Calculated properties

Crystal  Symmetry  System  Method  Result  experimental value
GaBiIn2O6  R3  -  DFT (PBE)  mean electron effective mass 0.58 electron masses  -
wurtzite indium monoantimonide  -  (10-10) surface plane, film 16.2 angstroms in thickness  WC  ionization potential 4.46 eV  InSb (F-43m): ionisation energy 4.77 eV
InAgI2  I4/mcm  -  DFT (PBEsol)  hole mass (harmonic mean over directions) 0.336 m_e; shear modulus (Hill average) 8.91 GPa; Young's modulus (Hill average) 23.76 GPa; elastic constant C11 33.60 GPa; elastic constant C12 18.08 GPa; elastic constant C13 18.81 GPa  -
nickelous oxide  R-3m  -  PW91  largest spin moment on one atom 1.328 μB  ordered moment 1.8 μB (NaCl type, rhombohedrally distorted, for Ni)
L12 Au3Pt  -  substitutional Zn on the Pt site (ZnPt), 1 of 8 replaced  PET-OMat-S (machine-learned potential)  substitution energy -0.60 eV  -
SrBiS2F  P4/nmm  -  rev-vdW-DF2  volume 22.8 Å³ per atom  volume 22.98 Å³/atom (300 K, diffraction)
NiPtSi2  Pmc21  -  DFT (r2SCAN)  formation energy -0.58 eV per atom  -
fcc iridium  Fm-3m  -  SevenNet-l3i5 (machine-learned potential)  volume 14.6 Å³ per atom  volume 14.15 Å³/atom (diffraction)
VSeTe  P-6m2  -  PBE+D3(BJ)  density of states within about 0.4 eV of the Fermi level 0.641 states/eV per atom; spin polarisation near the Fermi level -22.40 %; largest spin moment on one atom 0.791 μB  -
titanium monosilicide  Cmmm  (100) surface plane, film 5.5 angstroms in thickness  DFT (r2SCAN)  theoretical band gap 0.00 eV  bulk TiSi (Pnma): band gap 0 eV (metallic, no gap)
CuAu-ordered Ga2SbAs  -  -  DFT (PBEsol)  volume 25.6 Å³ per atom  -
Ti4ZrN5  C2/m  neutral Ti-site vacancy (VTi) (site 1 of 2), supercell size: 30 atoms, reference: pure elements  PET-OMAD-S (machine-learned potential)  formation energy 3.44 eV  -